Al4Cu3AgSe8 (P1)
functional: a search for surface states (r2SCAN+rVV10)
remark: may differ on a face or cut of like energy
calculated intrusion of empty surface bands into the bulk gap: 0.00 eV
calculated in-gap extent of occupied surface states above the bulk VBM: 0.00 eV
calculated total extent of surface states into the band gap: 0.00 eV

In2TeS2 (I41md)
functional: r2SCAN+rVV10
theoretical density: 4.52 g/cm^3
energy relative to the most stable decomposition products: 35 meV per atom
atomization energy per atom: 3.41 eV/atom

(001)-oriented CuWTi surface (P4/nmm)
functional: the study of adsorption in HSE06+D4 (starting from r2SCAN's structures)
HSE06-D4 Ead of H: -0.96 eV
HSE06-D4 Ead of N: -4.13 eV
E_ads(H) − E_ads(N) (HSE06+D4): 3.16 eV

Al6Cu6Er (Immm)
functional: r2SCAN, quasi-harmonic to first order
direction-averaged linear expansion coefficient αL(300 K) computed with the r2SCAN functional: 13.0 10⁻⁶/K
r2SCAN average linear TEC in the range 300–1000 K: 13.8 10⁻⁶/K
r2SCAN Grüneisen parameter γ at 300 K: 1.78
(∂P/∂T)_V at 300 K (r2SCAN): 4.78 MPa/K

(111)-oriented Hf2Si surface (I4/mcm)
functional: DFT-LDA
vacuum work function: 4.06 eV

MoN2 (P-6m2), point defect Ne_{i}
functional: r2SCAN meta-GGA
E_bind (single Ne interstitial): -7.31 eV
relaxation volume of one Ne interstitial: 9.3 Å³
Ne-induced change in net cell magnetic moment (one atom added): 0.00 μB

Mg2CaN2 (P-3m1)
functional: r2SCAN meta-GGA
elastic shear modulus: 82 GPa
Young's modulus of elasticity: 198 GPa

BeSiAsP (Cc), point defect S_{P}
functional: a hydrogen-like model (on r2SCAN's band mass)
remark: a hydrogen-like estimate
donor level below the CBM (HSE06): 0.04 eV
deepest defect transition level measured from the nearer of the VBM and CBM (HSE06): 0.04 eV

(001)-oriented Tm5S7 surface (C2/m)
functional: r2SCAN meta-GGA
remark: on the first side of (001), N next to Tm, H to S
Ea(NH3* dissociation, r2SCAN): 1.66 eV
ΔE‡_diss from NH3(g) (r²SCAN): 0.33 eV
dissociative chemisorption energy of NH3 with fragments on neighbouring sites at the r²SCAN level: -0.19 eV
energy of the NH3 dissociation transition state with the r2SCAN functional: 0.332 eV

MgB7 (Imma), Ag on Mg's site
functional: the study of a defect (r2SCAN, against HSE06's band edges)
E_form (mid-gap Fermi level, growth conditions favoring the defect): 1.38 eV

RuZn9Mg17O27 (R3m)
functional: r2SCAN meta-GGA
elastic shear modulus: 101 GPa
Young's modulus of elasticity: 254 GPa

NiTaCs2Te4 (C2/c)
functional: r2SCAN+rVV10
remark: the magnetic order is undecided
magnetic moment: 0.12 μB per atom

HgAgSr (Pnma), neutral point defect V_{Sr}
functional: r2SCAN meta-GGA
change in total cell magnetization due to one vacancy: 0.00 μB

tetradymite (Bi14Te13S8)
functional: r2SCAN+D4
K0: 27 GPa

MoIr3 (P63/mmc)
functional: r2SCAN meta-GGA
elastic shear modulus: 205 GPa
Young's modulus of elasticity: 518 GPa

NaNbS2 (P63/mmc)
functional: r2SCAN+rVV10
average volume per atom: 17.7 A^3/atom
lab value: volume = 17.81 Å³/atom (diffraction)